When Ga6ScAlO12 (R-3) is calculated with r2SCAN meta-GGA, the volume is 10.0 Å³ per atom. When ZnHfN2 (P3m1) is calculated with DFT-LDA, the volume is 11.6 Å³ per atom. When Mn2FeC6As6 (P-31m, trigonal) is calculated with HISS, the volume is 21.6 Å³ per atom. When KIn2TaSe4 (I-42m, tetragonal) is calculated with DFT-LDA, the volume is 28.3 Å³ per atom. When β-Al2TiO5 (Cmcm) is calculated with MACE-MPA-0 (machine-learned potential), the volume is 10.5 Å³ per atom. When Sr3Al2As3P (C2, monoclinic) is calculated with HSE06 hybrid DFT, the volume is 26.4 Å³ per atom. We ran r2SCAN+rVV10 on ZrSn2S2Se4 (C2/m, monoclinic) and found that its volume is 25.3 Å³ per atom. When Ba2MgRh (R3m, rhombohedral) is calculated with r2SCAN meta-GGA, the volume is 40.3 Å³ per atom. When Ga2S3 (Imm2, orthorhombic) is calculated with DFT-LDA, the volume is 20.6 Å³ per atom. Measurements on Ga2S3 (Cc) find a volume of 21.34 Å³/atom (294 K, diffraction). We ran HSE06 hybrid DFT on K3F2Br (Immm, orthorhombic) ([100] axis strained uniaxially by +4.5%) and found that its volume is 26.5 Å³ per atom. We ran DFT-LDA on CaNi3ZnAl (P2/m) and found that its volume is 13.9 Å³ per atom. We ran r2SCAN+D3(BJ) on TeSe2 (C2, monoclinic) ([010] axis strained uniaxially by +1.6%) and found that its volume is 29.2 Å³ per atom. When WZn (P21/m) is calculated with DFT (PBEsol), the volume is 14.6 Å³ per atom. When Ca2PbSb2 (Immm, orthorhombic) is calculated with BEEF-vdW, the volume is 31.6 Å³ per atom. When Cd2Zn3O5 (Cm, monoclinic) ([100] axis strained uniaxially by -1.2%) is calculated with HSE06 hybrid DFT, the volume is 13.4 Å³ per atom. We ran DFT (PBEsol) on Ag2ZnGeSeS3 (Cm, monoclinic) and found that its volume is 21.6 Å³ per atom. When BaCuAlSi2 (I-4m2) (+0.8% uniaxial strain along [001]) is calculated with DFT-LDA, the volume is 18.9 Å³ per atom. When Hf2RhCu3 (P4mm) (at 16 GPa) is calculated with DFT (PBEsol), the volume is 13.8 Å³ per atom. When BaP3 (C2/m, monoclinic) is calculated with r2SCAN meta-GGA, the volume is 24.9 Å³ per atom. We ran r2SCAN+SOC on Be2CdZn2S5 (R3m, rhombohedral) and found that its volume is 18.5 Å³ per atom. When SiTe (Cmc21, orthorhombic) is calculated with DFT-LDA, the volume is 26.4 Å³ per atom. When NaAuP2 (Cm, monoclinic) is calculated with MACE-MPA-0 (machine-learned potential), the volume is 23.6 Å³ per atom. We ran PET-OMat-S (machine-learned potential) on Ba2HfS2Se2 (I4/mmm, tetragonal) (biaxial ε∥ = +2.4%, (001) plane) and found that its volume is 30.3 Å³ per atom. When Ga2AlAsSb2 (I-4m2, tetragonal) ([110] axis strained uniaxially by -2%) is calculated with HSE06 hybrid DFT, the volume is 21.4 Å³ per atom.